hcp iridium(0001) (P6$_{3}$/mmc, #194) (film thickness 11.1 Å) was studied in vdW-DF-C09, where its calculated band gap equals 0.00 eV. Measurements on bulk Ir (Fm-3m) find a band gap of 0 eV (a metal, no gap).
B2 Fe1 Ni1(0 1 0) (Amm2, #38) (film thickness 4.4 Å) was studied in PBE, where its calculated band gap equals 0.00 eV.
rock-salt ScN (Fm-3m) was studied in optB88-vdW, where its calculated band gap equals 0.00 eV. Experiment gives it a band gap of 0.9 eV.
Hg5 S1 Te4 (Imm2, #44) was studied in PBE+D3, where its calculated band gap equals 0.00 eV.
Within HSE06@PBE, Br1 Cl4 Na4 Tl1 (C2/m, #12) is found to have a calculated band gap of 4.32 eV.
Within optB86b-vdW, the (100) surface of PdAg3 (Pnnm) (10.0 Å film) is found to have a calculated band gap of 0.00 eV.
ScInN2 (R-3m) was studied in PBE0, where its calculated band gap equals 3.87 eV.
Cd2 Mg1 O3 (Cm, #8) was studied in HSE06, where its calculated band gap equals 1.62 eV.
A 2D sheet of In2 S1 Se1 (P3m1, #156) (thickness of 2 layers) was studied in HSE06, where its calculated band gap equals 2.05 eV.
B2 Nb1 Sc1(1 0 0) (Pmn2$_{1}$, #31) (film thickness 4.7 Å) was studied in r2SCAN, where its calculated band gap equals 0.00 eV.
Within GLLB-SC, a 2D sheet of rhombohedral molybdenum disulphide (thickness of 2 layers) is found to have a calculated band gap of 1.71 eV.
Within PBE, Al5 As3 Ga1 P1 Sb2 (Pm, #6) is found to have a calculated band gap of 0.57 eV.
Within LDA, Pd1 Pt1 Si2(0 1 0) (Pmn2$_{1}$, #31) (film thickness 5.5 Å) is found to have a calculated band gap of 0.00 eV.
MgGeO$_{3}$ (magnesium metagermanate) (C2/m, #12) was studied in HSE06, where its calculated band gap equals 4.55 eV. Measurements on MgGeO3 (Pbca) find an optical gap of 5.68 eV (polycrystal, 295 K, diffuse reflectance).
Mo1 O1 S1(1 0 0) (Cmmm, #65) (film thickness 6.9 Å) was studied in PBE, where its calculated band gap equals 0.00 eV.
The (010) surface of YScN2 (C2/m) (8.3 Å film) was studied in HSEsol, where its calculated band gap equals 1.16 eV.